Computed values

## SrCaSF2 in I4mm, 1/1 superlattice
r2SCAN+D4 results
mean electron effective mass: 0.77 electron masses

## beta-ZnMoO4, biaxial ε∥ = -1.5%, (100) plane
GGA-PBEsol results
remark: without LO-TO splitting
highest zone-center phonon frequency: 863 cm⁻¹
measured: unstrained ZnMoO4 (P2/c): highest zone-centre phonon 878 cm⁻¹ (powder, FT-Raman)

## francium scandium fluoride (Fr3ScF6) in I4/m
PET-MAD-S 1.6+D3(BJ) (machine-learned potential) results
formation energy: -3.5 eV per atom

## Cs4Pt2S2TeSe in Cm
rMGGAC results
remark: doubtful
hole mass (harmonic mean over directions): 1.284 m_e

## Ti2CO in P-3m1, constrained to the Ti2CN lattice
SCAN results
density of states within about 0.4 eV of the Fermi level: 0.468 states/eV per atom

## aluminum indium gallium arsenide (Al2InGa2As5) in Cm, biaxial ε∥ = -2.4%, (010) plane
HSE results
theoretical smallest direct gap: 1.586 eV
energy relative to the unstrained cell: 13.29 meV/atom
mean in-plane stress, positive in tension: -3.771 GPa

## calcium vanadium nitride (Ca2VN3) in C2/c
r²SCAN results
volume: 14 Å³ per atom

## AgTlS2 in P-4m2
HSE results
theoretical band gap: 0.4 eV
measured: AgTlS2 (phase not stated): band gap 1.1 eV

## scandium selenide (Sc2Se3) in P2_1/m
r2SCAN+D3(BJ)-ATM results
remark: doubtful
mean electron effective mass: 0.78 electron masses

## Ca2ZnO3 in P-3m1
G0W0+BSE results
refractive index at 589 nm with excitons: 2.047

## potassium sodium thallium iodide (KNaTl2I4) in P2/m, ε_[100] = -3%, uniaxial
GW (G0W0 from r2SCAN) results
theoretical band gap: 4.5 eV

## indium antimonide (InSb), ε_[001] = +1.2%, uniaxial
PET-OMat-S (machine-learned potential) results
volume: 37 Å³ per atom
measured: unstrained InSb (F-43m): volume 33.98 Å³/atom (diffraction)

## TiCuAl4 in P3m1
EAM (force field) results
remark: without LO-TO splitting
highest zone-center phonon frequency: 297 cm⁻¹

## indium hafnium fluoride (InHfF5) in Imm2, constrained to the InTiF5 lattice
mTASK results
theoretical band gap: 4.9 eV

## lanthanum nickel germanide (La2Ni3Ge) in P-6m2
r2SCAN-L results
formation energy: -0.5 eV per atom

## gold sulfide (Au2S) in Pn-3m
M05-2X results
theoretical smallest direct gap: 5.332 eV